formula  symmetry  system  measured  theory  remark  result
W3MoCu2Ga10  P4/mmm, no. 123  -  -  GGA-PBEsol  -  theoretical bandgap energy 0.00 eV
Co9B2Ge4  I-42m, no. 121  +4.5% axial strain in the [001] direction  -  BEEF-vdW  -  average DOS within approximately ±0.4 eV of the Fermi level 0.831 states/eV per atom; spin polarization near the Fermi level -27.22 %; largest atomic spin magnetic moment 0.696 μB
DyPtSb  I-4m2  -  -  MGGAC  -  magnetic moment per atom 0.00 μB/atom
FrK2NbO4  I-42m, no. 121  +3% [110]/[001] shear strain  -  B3PW91  -  theoretical minimum vertical band gap 5.500 eV
Hf2FeSi  Pmmn  -  -  HSE  doubtful  formation energy -0.46 eV per atom
HfZrSi4C6  Cm, no. 8  -  -  r²SCAN  -  formation energy -0.20 eV per atom
C14H14N4Se6  P-1, no. 2  -  -  HSE06+D3(BJ)  -  average DOS within approximately ±0.4 eV of the Fermi level 0.108 states/eV per atom
In2Al4N3As3  Cm  -  -  MACE-MPA-0 (machine-learned potential)  doubtful: it relaxed to a cell whose proportions differ from the given one's by over 8%  formation energy -0.49 eV per atom
perovskite KZnF3  -  -  volume = 13.29 Å³/atom (diffraction)  PET-MAD-S 1.6 (machine-learned potential)  -  mean atomic volume 13.2 Å3/atom
BeHg3Se2Te2  Pmm2, no. 25  -  -  PET-MAD-S 1.6 (machine-learned potential)  without LO-TO splitting  highest phonon wavenumber at q = 0 (without LO–TO splitting) 429 1/cm
Cs4Au2AsSb  Amm2, no. 38  -  -  PET-OMat-S (machine-learned potential)  without LO-TO splitting  highest phonon wavenumber at q = 0 (without LO–TO splitting) 191 1/cm
Ti3Ru2Mg3  P-62m, no. 189  -  -  MACE-MPA-0 (machine-learned potential)  -  c44 38.04 GPa; ν (Hill average) 0.303; longitudinal wave velocity of the polycrystalline aggregate 5.547 km s⁻¹; polycrystalline shear wave velocity 2.947 km s⁻¹; Debye temperature derived from elastic moduli 379.1 K
C12H14Cl4N4O2Pt  P-1, no. 2  at 4.5 GPa  -  GLLB-SC  -  CBM effective mass 2.63 m₀
Pb2CdZnSe4  Pm, no. 6  -  -  HSE  -  theoretical bandgap energy 1.95 eV
Au5CoCu4Bi2  Cm  on the lattice of Ni5CoCu4Bi2  -  LDA  -  magnetic moment per atom 0.06 μB/atom
ZrSi2  Cmcm  at 20 GPa  -  r²SCAN  -  maximum distance from Zr to its first-shell neighbors 2.846 angstrom; volume change -11.60 %
VCrAs2  Pmc21, no. 26  -  -  MACE-MPA-0 (machine-learned potential)  -  formation energy -0.33 eV per atom
Ta3Nb2W3  Immm, no. 71  -  -  optB86b-vdW  doubtful: it includes the strain energy of another functional's geometry  formation energy -0.08 eV per atom
RuBi4Br2  I4/m, no. 87  biaxially strained by +1% in the (110) plane  -  HSE06+D3(BJ)  doubtful: the cells may differ in a second way, such as a distortion that only some of them made, so their differences needn't come from the stated change  theoretical bandgap energy 1.10 eV
Rb2TeSeS4  P1, no. 1  +2.4% axial strain in the [001] direction  -  mTASK  doubtful  CBM effective mass 0.93 m₀
Mg2Hg5STe6  Cm, no. 8  -  -  HSE  -  formation energy -0.49 eV per atom
Al2Ti2O7  C2/m, no. 12  -  -  r²SCAN  doubtful  formation energy -3.17 eV per atom
WCoFe6  Fmmm, no. 69  -  -  HISS  -  theoretical bandgap energy 0.00 eV
Y2ScIrIn3Sn2  Amm2, no. 38  -  -  r²SCAN  -  formation energy -0.72 eV per atom
AlB3N3P  P-6m2, no. 187  -  -  RPA@r2SCAN  -  formation energy 1.50 eV per atom
VW3C2N2  P3m1, no. 156  -  -  r²SCAN  -  mean atomic volume 9.9 Å3/atom
C6Br4F8N2O6  P-1, no. 2  -  -  r²SCAN  -  theoretical bandgap energy 3.29 eV
GdAgSe2  I41md  -  -  PBEsol+SOC  -  magnetic moment per atom 1.74 μB/atom
VFe5Al4  P4/mmm, no. 123  -  -  GGA-PBEsol  -  lowest optical-branch frequency at the BZ center (negative for an imaginary mode) 105.8 1/cm
Ta6WMo  I4/mmm, no. 139  biaxially strained by +0.5% in the (110) plane  -  PET-OMAD-S (machine-learned potential)  -  mean atomic volume 17.1 Å3/atom
HfMo3C2N2  R-3m, no. 166  -  -  GGA-PBEsol  -  D_calc 10.26 g/cc; mean nearest-neighbour (NN) spacing 2.149 angstrom; length of lattice vector a 3.080 angstrom; c lattice constant 30.65 angstrom; mean Mo-site bond distance (CN = 6) 2.168 angstrom
Ga2AsP  Pmc21, no. 26  -  -  GGA-PBEsol  -  longitudinal wave velocity of the polycrystalline aggregate 5.409 km s⁻¹; polycrystalline shear wave velocity 3.144 km s⁻¹; Debye temperature derived from elastic moduli 374.5 K